Simulation summary

compound & symmetry & case & functional & remark & result & expt. \\
\hline
ScMgCuHg & F-43m & - & r2SCAN meta-GGA & - & net magnetization 0.00 μ_B/atom & - \\
nickel palladium bromide Ni2PdBr6 & No. 10 & - & r2SCAN+rVV10 & the magnetic order is undecided & net magnetization 0.44 μ_B/atom & - \\
K4CuAuBi2 & C2/m & - & r2SCAN+rVV10 & - & heat of formation -0.39 eV/atom & - \\
SrZnSbF & No. 129 & - & r2SCAN meta-GGA & - & net magnetization 0.00 μ_B/atom & - \\
potassium silver gold phosphide KAgAuP3 & No. 9 & - & HSE06 hybrid DFT & - & theoretical Eg^dir 1.52 eV & - \\
LiMnSi2O6 & No. 15 & - & r2SCAN meta-GGA & - & D_calc 3.46 g/cc; E_coh 5.81 eV/atom & - \\
iron chromium oxide FeCrO3 & No. 148 & - & PBE+U & - & heat of formation -1.99 eV/atom & - \\
Al2O2BrCl & Pmm2 & - & r2SCAN+rVV10 & - & volume per atom 15.6 Å³ per atom & - \\
Li2IrP & P63/mmc & - & r2SCAN meta-GGA & - & net magnetization 0.00 μ_B/atom & - \\
cobalt tin oxide CoSnO3 & No. 148 & compare: mixture & PBE against the same mixture & - & energy above the competing phase assemblage with the Perdew-Burke-Ernzerhof functional 173 meV per atom & - \\
Fe2SbSe4Cl & No. 15 & - & r2SCAN+rVV10 & - & heat of formation -0.43 eV/atom & - \\
lutetium tin germanide Lu2Sn3Ge & No. 11 & - & r2SCAN meta-GGA & - & volume per atom 23.7 Å³ per atom & - \\
La-In-Ga compound LaInGa & No. 194 & - & r2SCAN meta-GGA & - & heat of formation -0.70 eV/atom & - \\
lithium platinum chromium oxide LiPtCrO4 & No. 74 & - & r2SCAN meta-GGA & - & largest atomic magnetic moment 2.41 Bohr magnetons; μ_0M_s 0.00 T; magnetic energy difference ΔE = E_other − EFM (lowest-energy other order) -20 meV per magnetic atom & - \\
Mg-Cd-Bi compound Mg5CdBi4 & No. 156 & - & r2SCAN meta-GGA & - & volume per atom 28.1 Å³ per atom & - \\
Ba3MgTa2O9 & P-3m1 & no spin & r2SCAN meta-GGA & - & D_calc 7.61 g/cc; E_coh 6.60 eV/atom & Ba3MgTa2O9 (perovskite, P-3m1): density = 7.637 g/cm³ (theoretical density from lattice constants) \\
VCo3Ni & Cm & - & r2SCAN meta-GGA & - & heat of formation -0.04 eV/atom & - \\
TlLaO2Cl2 & No. 99 & - & r2SCAN+rVV10 & - & theoretical bandgap energy 0.49 eV & - \\
strontium rhenium sulfide Sr2Re6S11 & No. 167 & - & HSE06 hybrid DFT & - & theoretical bandgap energy 2.13 eV & - \\
sodium chromium oxide Na2Cr2O7 & No. 12 & - & r2SCAN meta-GGA & - & volume per atom 14.6 Å³ per atom & Na2Cr2O7 (P-1): volume = 14.51 Å³/atom (diffraction) \\
samarium iridium boride SmIr4B4 & No. 86 & - & DFT (PBE) & 4f moments left out & net magnetization 0.00 μ_B/atom & - \\
Co(OH)2 & No. 12 & - & r2SCAN meta-GGA & - & volume per atom 8.0 Å³ per atom & - \\
tetragonal CsAuI3 perovskite & No. 139 & - & r2SCAN+rVV10 & - & D_calc 5.83 g/cc; formation energy with respect to competing phases -48 meV per atom; E_coh 2.61 eV/atom & - \\
protactinium manganese silicide PaMnSi2 & No. 63 & - & r2SCAN meta-GGA & - & D_calc 8.35 g/cc; formation energy with respect to competing phases 11 meV per atom; E_coh 5.26 eV/atom; electronic DOS g(EF) 0.85 per eV per atom & - \\
zircon-type YAsO4 & - & - & r2SCAN meta-GGA & - & heat of formation -2.62 eV/atom & - \\
cesium strontium chloride CsSrCl3 & No. 74 & - & DFT (PBE) & - & net magnetization 0.00 μ_B/atom & - \\
Tl2Cd3(CN2)4 & C2/m & - & r2SCAN+rVV10 & - & heat of formation -0.01 eV/atom & - \\
Mn3S4 & Cmmm & - & r2SCAN meta-GGA & - & D_calc 3.85 g/cc; formation energy with respect to competing phases 34 meV per atom; E_coh 4.01 eV/atom; electronic DOS g(EF) 0.39 per eV per atom & - \\
Li4BiS2Br3 & No. 156 & - & r2SCAN+D4 & - & formation energy with respect to competing phases 10 meV per atom & - \\
scandium niobium iodide ScNbI6 & No. 10 & - & r2SCAN+D4 & - & D_calc 4.98 g/cc; formation energy with respect to competing phases 30 meV per atom; electronic DOS g(EF) 0.00 per eV per atom & - \\
double perovskite Ba2ScNbO6 & Fm-3m & temperature: 300 & Boltzmann equation in PET-MAD, on a structure that the potential relaxed and DFT didn't & - & average phonon thermal conductivity at 300 K from Boltzmann transport with an ML potential 7.23 W/(m K); largest principal value of the lattice thermal conductivity tensor at 300 K (machine learning interatomic potential, phonon BTE) 7.23 W/(m K); lowest directional lattice thermal conductivity at 300 K from the Boltzmann transport equation with a machine-learning interatomic potential 7.23 W/(m K); MLIP-based Boltzmann-transport lattice thermal conductivity anisotropy (highest/lowest direction) at 300 K 1.00; Tr(κL)/3 of the isotope-pure crystal at 300 K from the phonon Boltzmann equation with an ML interatomic potential 7.25 W/(m K); mean relative phonon linewidth at 300 K (BTE, machine-learning potential) 2.2 % & - \\
NbOCl2 & C2 & - & HSE06 hybrid DFT & - & theoretical bandgap energy 1.85 eV & - \\